Simulation summary

compound, space group, method, remark, atomic volume [A^3/atom], measured
Y3Sc3FeSb2, Amm2, GGA-PBEsol, -, 23, -
Li2Ga2S3O, "Pc, monoclinic", GGA-PBEsol, -, 17, -
Ga8PN7, "Fm-3m, cubic", MACE-MPA-0 (machine-learned potential), -, 11, -
NiCu3, "R-3m, rhombohedral", DFT-LDA, -, 11, -
Hf2ZrCN2, Imm2, SevenNet-0 (machine-learned potential), -, 12, -
In3BN4, "P-43m, cubic", GGA-PBEsol, -, 12, -
NiCuZn2, Pmmm, PET-OMat-S (machine-learned potential), -, 12, -
Na6AgAuO2, Fm-3m, GGA-PBEsol, -, 19, -
CoAg, "P-6m2, hexagonal", GGA-PBE, -, 15, -
Sn3Si, P-4m2, GGA-PBEsol, -, 24, -
PtCoO2 delafossite, -, PET-OMat-S (machine-learned potential), -, 10, -
SrTiNi2Sb2, "R3m, rhombohedral", MACE-MPA-0 (machine-learned potential), -, 22, -
MgZn3O4, "Imm2, orthorhombic", GGA-PBEsol, -, 11, -
Hf3Zr2S9Se, Cm, PET-OMat-S+D3(BJ) (machine-learned potential), -, 22, -
1T-SnSe2, P-3m1, PBEsol+D3, -, 25, volume = 25.74 Å³/atom (diffraction)
Hf2ZrSnO8, "Immm, orthorhombic", MACE-MPA-0 (machine-learned potential), -, 13, -
low quartz (silicon dioxide), -, DFT-LDA, -, 11, volume = 12.58 Å³/atom (diffraction)
AlGaH6, Imma, r²SCAN, -, 12, -
SnSi2Ge3, Cmc21, GGA-PBEsol, -, 23, -
Sn6Ge3PbSi2, "C2, monoclinic", PET-OMat-S (machine-learned potential), -, 31, -
Cu5NiO8, R-3m, CHGNet 0.3.0 (machine-learned potential), -, 10, -
anatase titania, "I4_1/amd, tetragonal", LDA+U, -, 11, volume = 11.17 Å³/atom (diffraction)
Al5In3N8, "Cm, monoclinic", GGA-PBE, -, 12, -
Sr3Ca3Au2ZnHg, "Amm2, orthorhombic", GGA-PBEsol, -, 30, -
L12 PdPt3, -, GGA-PBE, -, 16, -
WMoSi4, Cmmm, GGA-PBE, -, 14, -
Al4PAs3, "Pmm2, orthorhombic", r²SCAN, -, 22, -
CoAgCu3, Imm2, EAM (force field), doubtful: it relaxed to a cell whose proportions differ from the given one's by over 8%, 13, -
Al3B5N8, "Cm, monoclinic", r²SCAN, -, 8, -
RbNaMg2F6, P4/mmm, SevenNet-0 (machine-learned potential), -, 13, -
4H hexagonal elemental silver, -, EAM (force field), -, 17, volume = 18.04 Å³/atom (diffraction)
In6SbP3As2, "P3m1, trigonal", GGA-PBE, -, 29, -